r2SCAN meta-GGA run on cubic ZrAgNi₄ [F4̄3m, No. 216] finished: average volume per atom = 13 Å3/atom
PBEsol+D3(BJ) run on tetragonal Al₂AsSb [P4̄m2, No. 115], under uniaxial strain of -1% in the [110] direction finished: average volume per atom = 25 Å3/atom
r2SCAN meta-GGA run on tetragonal Au₃Al [P4/mmm, No. 123] finished: average volume per atom = 17 Å3/atom
r2SCAN-L run on orthorhombic MoNbAl₆ [Cmmm, No. 65] finished: average volume per atom = 15 Å3/atom
optPBE-vdW run on hexagonal Cu₃Zn [P6₃/mmc, No. 194] finished: average volume per atom = 13 Å3/atom
vdW-DF2 run on orthorhombic Nb₄Ni [Fmmm, No. 69], at 12 GPa finished: average volume per atom = 17 Å3/atom
optPBE-vdW run on tetragonal TiNiGa [I4mm, No. 107] finished: average volume per atom = 14 Å3/atom; vs observed: TiNiGa (P-62m): volume = 14.08 Å³/atom (diffraction)
r2SCAN meta-GGA run on orthorhombic MnAlSn [Pnma, No. 62] finished: average volume per atom = 15 Å3/atom
HSE06 hybrid DFT run on Ti2AlSiGe [Imm2] finished: average volume per atom = 15 Å3/atom
r2SCAN+SOC run on cubic NbAgCu₄ [F4̄3m, No. 216] finished: average volume per atom = 13 Å3/atom
r2SCAN+D3(BJ) run on tetragonal ScZrLiZn [P4mm, No. 99] finished: average volume per atom = 19 Å3/atom
DFT (PBEsol) run on rhombohedral Sc₂SiS [R3̄m, No. 166] finished: average volume per atom = 18 Å3/atom
DFT (PBEsol) run on zincblende gallium antimonide, biaxially strained by +1.5% in the (110) plane finished: average volume per atom = 29 Å3/atom
HISS run on Y2Mn2CoCuGe4 [C222] finished: average volume per atom = 18 Å3/atom
DFT-LDA run on rhombohedral CdAl₄P₄Te [R3m, No. 160], under uniaxial strain of -1% in the [112̄0] direction finished: average volume per atom = 22 Å3/atom
HSE06 hybrid DFT run on orthorhombic Cu₂CdGeS₂Se₂ [Fmm2, No. 42], biaxially strained by -3.6% in the (001) plane finished: average volume per atom = 21 Å3/atom